First-principles data

Formula, Symmetry, System, experimental value, Method, Remark, Result
SnLiKN2, P-4m2, -, -, PET-OMat-S (machine-learned potential), -, lowest optical phonon at the zone centre (negative if imaginary) 87.06 cm⁻¹
carbon dioxide (CO2), I-42d, -, -, r2SCAN+D3(BJ)-ATM, -, computed band gap 8.6 eV
TaGe, F-43m, -, -, DFT (r2SCAN), -, density of states within about 0.2 eV of the Fermi level 0.685 states/eV per atom; mean Fermi velocity 4.367 10⁵ m/s
TbVB4, Pbam, -, -, DFT (PBE), -, volume 10 Å³/atom
NASICON-type Sn2RbP3O12, -, -, -, DFT (PBEsol), doubtful, hole mass (harmonic mean over directions) 6.430 m_e
GaScYN3, P3m1, -2% biaxial strain in the (0001) plane, -, DFT (PBE), -, computed band gap 0.8 eV
Li4TaIr3O8, R-3m, on the lattice of Li4TaCo3O8, -, LAK, -, computed band gap 0.0 eV
TaVO5, P21/m, "+3.6% biaxial strain in the (001) plane, other dimensions held", -, PBE+D3(BJ), doubtful, electron effective mass 2.00 m_e
TiNbRu4Al2, R-3m, -0.5% biaxial strain in the (0001) plane, -, DFT (LDA), -, density of states within about 0.2 eV of the Fermi level 0.545 states/eV per atom
ordered Cd0.5Hg0.5Te, P-6m2, -, -, revTPSS, -, volume 35 Å³/atom
NbTaHfN3, I4mm, -, -, DFT (PBE), -, density 12.27 g/cm³; mean distance to the nearest neighbour 2.187 Å; lattice constant a 3.148 Å; lattice constant c 13.50 Å; mean distance from the Ta site to its 6 nearest neighbours 2.245 Å
CaIn2ZrO6, R32, -, -, DFT (r2SCAN), -, electron effective mass 0.48 m_e
orthorhombic Cu3AsS4, -, +1% biaxial strain in the (001) plane, -, DFT (PBE), -, longest distance from Cu to its first shell of neighbours 2.344 Å; strain normal to the (001) plane -0.536 %
ordered Zr0.5Ti0.5O2, Pmn21, +1% biaxial strain in the (001) plane, -, DFT (LDA), doubtful, hole mass (harmonic mean over directions) 2.529 m_e
Ti2Mo3Ni, P3m1, -, -, DFT (PBEsol), -, density of states within about 0.2 eV of the Fermi level 1.164 states/eV per atom
Al2LaB, P6222, +2% uniaxial strain along [11-20], -, r2SCAN+rVV10, -, density of states within about 0.4 eV of the Fermi level 0.445 states/eV per atom
Hg3Cu, Fm-3m, -, -, MACE-MPA-0 (machine-learned potential), -, energy relative to the Pm-3m structure 25.14 meV/atom
BAlP2, P3m1, -, -, HSE03, -, computed smallest direct gap 1.827 eV
CdNb, Pmma, -, -, DFT (PBE), -, formation energy 0.2 eV/atom
LaYO3, P3m1, -, -, SevenNet-l3i5 (machine-learned potential), -, formation energy -3.4 eV/atom
β-silicon nitride, P63/m, started as P63/m, "a = 7.607, c = 2.911 Å (β, ceramic, sintered with BeO and MgO additions, X-ray diffraction), density = 3.1 g/cm³ (β, ceramic, hot-pressed)", DFT (PBE), -, lattice constant a 7.665 Å; lattice constant c 2.927 Å; density 3.128 g/cm³; mean distance to the nearest neighbour 1.745 Å; shortest distance from Si to another atom 1.743 Å
TaNb2VO8, Pm, -, -, MACE-MPA-0 (machine-learned potential), -, volume 12 Å³/atom
ordered Mg0.5Hg0.5O, Pmn21, -, -, SevenNet-0 (machine-learned potential), -, formation energy -1.4 eV/atom
Cu5S4Se, R3m, -, -, DFT (LDA), -, density of states within about 0.2 eV of the Fermi level 0.828 states/eV per atom
Al4Ga4NP7, Cm, -, -, GFN1-xTB (tight binding), -, volume 21 Å³/atom
sodium hexachloroniobate (NaNbCl6), -, "free-standing 2D crystal, -3% biaxial strain in its plane", -, DFT (PBEsol), without LO-TO splitting, highest zone-center phonon 408 cm-1
Hg6S3Te2Se, P31m, -, -, PET-OMAD-S (machine-learned potential), -, elastic constant C44 9.76 GPa; Poisson's ratio (Hill average) 0.383; longitudinal speed of sound in a polycrystal 2.873 km/s; transverse speed of sound in a polycrystal 1.252 km/s; elastic Debye temperature 137.2 K
magnesium metagermanate (MgGeO3), P4mm, -, "MgGeO3 (Pbca): optical gap = 5.68 eV (polycrystal, 295 K, diffuse reflectance)", DFT (LDA), -, computed band gap 1.5 eV
Ga3In3As2Sb4, Cm, -, -, DFT (PBEsol), -, volume 29 Å³/atom
sulfur (S), C2/m, -, -, DFT (r2SCAN), -, density of states within about 0.2 eV of the Fermi level 0.354 states/eV per atom; mean Fermi velocity 4.972 10⁵ m/s
pyrochlore yttrium pyrogermanate, -, -1.2% uniaxial strain along [111], -, DFT (r2SCAN), -, electron effective mass 0.34 m_e
antimony selenide (Sb2Se3), Pnma, -0.75% uniaxial strain along [010], unstrained Sb2Se3 (Pnma): volume = 26.92 Å³/atom (diffraction), PBE+D3(BJ), -, volume 26 Å³/atom